## hcp rhenium, -1.5% biaxial strain in the (10-10) plane
EAM (force field) results
volume: 14.5 Å³/atom
lab value: unstrained Re (P63/mmc): volume 14.71 Å³/atom (diffraction)